Q: What does PBE give for a neutral Ga vacancy in spinel ZnGa2O4 in Fd-3m (28-atom cell, from the pure elements)?
A: The formation energy E_f is 8.61 eV.

Q: What does MACE-MPA-0 (machine-learned potential) give for an As atom occupying a Si lattice site (As_Si) in Si2 Ta1 Ti1 in No. 71 (+1% biaxial strain in the (010) plane (indexed on the ordered cell), 1 in 16)?
A: The substitutional energy is 0.24 eV.

Task: estimate the PBE+D3(BJ) result for neutral Se on the S site (Se_S) in Ga4 S1 Se2 Te1 in No. 156 (supercell of 32 atoms).
Answer: average outward displacement of the defect's nearest neighbors 0.050 Å and greatest distance moved by any host atom 0.050 Å

Q: What does WC give for the (100) surface of TiMoSi2 in Pmn21 (7.9 Å film)?
A: The E_vac − EF is 4.38 eV.

Task: estimate the PBEsol result for Ge3 Pd1 Pt5 in No. 38.
Answer: average DOS within approximately ±0.2 eV of the Fermi level 0.231 states/eV per atom, VRH shear modulus G 42.55 GPa, aggregate Young's modulus Y (VRH) 119.6 GPa, VRH Poisson's ratio 0.405, polycrystalline longitudinal elastic wave velocity vl 4.101 km/s and vt (polycrystal) 1.640 km/s

Task: estimate the PBE+D3(BJ) result for a sheet of Se1 Te1 W1 in No. 186 (2 ML).
Answer: cleaving energy 0.68 J/m^2

Q: What does PBEsol give for the (110) surface of Al1 Ru2 Ta1 in No. 123 (film thickness 4.4 Å)?
A: The E_vac − EF is 4.73 eV.

Q: What does r2SCAN+D3(BJ) give for cadmium thiogallate in No. 40?
A: The orientationally averaged effective hole mass (harmonic average) is 0.609 m₀.
As measured, CdGa2S4 (I-4) has a hole mass of 0.59 m_e (single crystal, 10 K, analysis of measured exciton spectra).

Task: estimate the PBEsol result for HfZr5N8 in I-4.
Answer: density 5.715 g/cm3, nearest-neighbor distance averaged over all atoms 2.054 Å, lattice parameter along the a axis 7.601 Å, c-axis length 7.511 Å, mean Hf–neighbor distance (4 nearest neighbors) 2.045 Å and mean Zr–neighbor distance (4 nearest neighbors) 2.063 Å

Q: What does rSCAN give for the (110) surface of chalcopyrite beryllium silicon nitride (film thickness 7.2 Å) (remark: doubtful: it includes the strain energy of another functional's geometry)?
A: The surface energy is 2.68 J/m^2.

Q: What does PET-OMat-S (machine-learned potential) give for the (001) surface of Ge1 Li1 in No. 141 (film thickness 5.7 Å)?
A: The surface energy is 0.42 J/m^2.

Task: estimate the vdW-DF-C09 result for the (11-20) surface of GeSb2Se4 in R-3m (5.8 Å film).
Answer: E_vac − EF 5.19 eV

Q: What does r2SCAN give for a Sn atom occupying an In lattice site (Sn_In) in TlSe-type thallium indium diselenide (substitution level 1/8)?
A: The lattice parameter along the a axis is 8.172 Å, the c-axis length is 6.935 Å, the mean dopant-site bond length (CN = 4) is 2.717 Å and the ΔV_atom/V_atom is 0.265 %.

Q: What does PBE+D3(BJ) give for a sheet of Bi2 S3 Sb2 Se1 Te2 in No. 6 (1L nanosheet)?
A: The electron effective mass is 0.11 m₀.

Task: estimate the PBE result for an Al atom occupying a Rh lattice site (Al_Rh) (site 1 of 2) in Ir1 O8 Rh3 in No. 12 (substitution level 1/6).
Answer: average DOS within approximately ±0.4 eV of the Fermi level 0.518 states/eV per atom

Q: What does revTPSS give for a C atom occupying a N lattice site (C_N) (site 3 of 3) in N5 Sc4 Y1 in No. 166 (x_C = 6.67%) (remark: doubtful)?
A: The total magnetic moment per cell is 0.049 μB and the maximum local spin moment is 0.011 μB.